Calculated properties

compound & space group & case & method & remark & result & observed \\
\hline
Sr$_2$ZnN$_2$ & I4/mmm & - & HSE06@PBE & - & calculated energy band gap 1.8 eV & - \\
ZnGeN$_2$ & R$\bar{3}$m & - & PET-MAD-S 1.6 (machine-learned potential) & without LO-TO splitting & ω$_{max}$(Γ) 674 cm^-1 & ZnGeN2 (Pna21): highest zone-centre phonon 785.9 cm⁻¹ (single crystal, polarized micro-Raman) \\
tetragonal rutile SnO$_2$ & - & - & DFT (PBE) & - & m$_e$* 0.18 m_0 & electron mass 0.3 m_e (density-of-states) \\
B2 ScCu & - & - & DFT (r2SCAN) & - & B$_0$ 96 GPa & - \\
Ruddlesden-Popper Ba2SnO4 & I4/mmm & +0.8% uniaxial strain along [001] & DFT (PBEsol) & - & volume 16 Å³ per atom & unstrained Ba2SnO4 (I4/mmm): volume 16.17 Å³/atom (diffraction) \\
InAlSi & F$\bar{4}$3m & constrained to the LiAlSi lattice & PBEsol+D3(BJ) & - & electronic DOS in a window of about ±0.2 eV centered on the Fermi energy 0.352 states/eV per atom; mean carrier speed at the Fermi energy 9.124 10⁵ m/s & - \\
TiNbMoAl & F-43m & - & DFT (PBEsol) & doubtful & electronic DOS in a window of about ±0.2 eV centered on the Fermi energy 0.365 states/eV per atom & - \\
PtCu$_3$ & Pm$\bar{3}$m & (111) plane strained biaxially by +0.75% & DFT (r2SCAN) & without LO-TO splitting & ω$_{max}$(Γ) 231 cm^-1 & - \\
B2 ScAg & Pm$\bar{3}$m & - & PET-OMAD-S (machine-learned potential) & - & B$_0$ 86 GPa & - \\
B$_4$PN$_3$ & P$\bar{4}$3m & - & PET-OMat-S (machine-learned potential) & - & B$_0$ 281 GPa & - \\
TaHfWC$_3$ & I4mm & - & MS2 & doubtful: it includes the strain energy of another functional's geometry & E$_{form}$ -0.4 eV per atom & - \\
InAlSb2 & P-4m2 & - & DFT (PBEsol) & - & volume 32 Å³ per atom & - \\
HfTaC$_2$ & P4/mmm & - & DFT (PBE) & - & volume 12 Å³ per atom & - \\
B$_3$N$_2$P & I$\bar{4}$m2 & (100) plane strained biaxially by +1% & MACE-MPA-0+D3(BJ) (machine-learned potential) & - & energy difference ΔE with respect to the unstrained lattice 2.312 meV atom⁻¹; avg. in-plane stress (+ = tension) 4.924 GPa & - \\
K2PtBr4 & P4/mmm & +1% biaxial strain in the (001) plane & DFT (r2SCAN) & - & m$_e$* 0.75 m_0 & - \\
CdPbO$_3$ & R$\bar{3}$c & - & DFT (PBEsol) & without LO-TO splitting & ω$_{max}$(Γ) 537 cm^-1 & - \\